cubic Ni3B7O13Cl by r2SCAN+U (remark: has imaginary modes; without LO-TO splitting) => highest zone-center phonon frequency 1268 cm-1
gamma-B by r2SCAN meta-GGA (remark: without LO-TO splitting) => highest zone-center phonon frequency 1183 cm-1; vs lab value: B (R-3m): highest zone-centre phonon 1185 cm⁻¹ (single crystal, Raman)
HgCu2SiTe3Se in Cm by r2SCAN+rVV10 (remark: without LO-TO splitting) => highest zone-center phonon frequency 376 cm-1
barium copper vanadium oxide (BaCu2V2O8) in I-42d by r2SCAN meta-GGA (remark: without LO-TO splitting) => highest zone-center phonon frequency 921 cm-1
silver platinum oxide (Ag2Pt3O8) in C2/m by r2SCAN meta-GGA (remark: without LO-TO splitting) => highest zone-center phonon frequency 625 cm-1
CoPtF6 in R-3 by r2SCAN+U (remark: without LO-TO splitting) => highest zone-center phonon frequency 593 cm-1
palmierite-type Nb2Ba3O8 by r2SCAN meta-GGA (remark: has imaginary modes; without LO-TO splitting) => highest zone-center phonon frequency 856 cm-1
K3Rb2IO6 in C2/m by r2SCAN meta-GGA (remark: has imaginary modes; without LO-TO splitting) => highest zone-center phonon frequency 634 cm-1
lanthanum gold selenide (La5AuSe8) in I-4 by r2SCAN+rVV10 (remark: has imaginary modes; without LO-TO splitting) => highest zone-center phonon frequency 179 cm-1
thallium manganese hafnium selenide (Tl2MnHf2Se6) in C2/m by r2SCAN+rVV10 (remark: without LO-TO splitting) => highest zone-center phonon frequency 205 cm-1
BaLiBO3 in P2_1/c by r2SCAN meta-GGA (remark: without LO-TO splitting) => highest zone-center phonon frequency 1294 cm-1
Tl2Sn2S3 in C2/c by r2SCAN+rVV10 (remark: without LO-TO splitting) => highest zone-center phonon frequency 289 cm-1
Zn2Ge3O8 in C2/m by r2SCAN meta-GGA (remark: without LO-TO splitting) => highest zone-center phonon frequency 770 cm-1
Na4Al3Si3O12Cl in P-43n by r2SCAN meta-GGA (remark: without LO-TO splitting) => highest zone-center phonon frequency 1080 cm-1
intermetallic BaSn in Cmcm by r2SCAN meta-GGA (remark: without LO-TO splitting) => highest zone-center phonon frequency 139 cm-1
ZnC2O4·4H2O in P3_121 by r2SCAN+rVV10 (remark: without LO-TO splitting) => highest zone-center phonon frequency 3684 cm-1
potassium gallium chloride (KGa2Cl7) in Pna2_1 by r2SCAN+rVV10 (remark: without LO-TO splitting) => highest zone-center phonon frequency 419 cm-1
ZnSrOS in Cmc2_1 by r2SCAN meta-GGA (remark: without LO-TO splitting) => highest zone-center phonon frequency 565 cm-1
rock salt AgF in Fm-3m by r2SCAN meta-GGA (remark: has imaginary modes; without LO-TO splitting) => highest zone-center phonon frequency 192 cm-1; vs lab value: zone-centre TO phonon 5.1 THz, or 170 cm⁻¹ (NaCl structure)
CsSCN in Pnma by r2SCAN+rVV10 (remark: without LO-TO splitting) => highest zone-center phonon frequency 2094 cm-1
magnesium tantalum oxide (Mg2Ta2O7) in P-1 by r2SCAN meta-GGA (remark: without LO-TO splitting) => highest zone-center phonon frequency 869 cm-1
rock-salt BaTe in Fm-3m by r2SCAN+rVV10 (remark: without LO-TO splitting) => highest zone-center phonon frequency 98 cm-1
MnMoF5 in C2/c by r2SCAN+U (remark: without LO-TO splitting) => highest zone-center phonon frequency 604 cm-1
magnesium vanadium fluoride (MgVF5) in C2/c by r2SCAN+U (remark: has imaginary modes; without LO-TO splitting) => highest zone-center phonon frequency 645 cm-1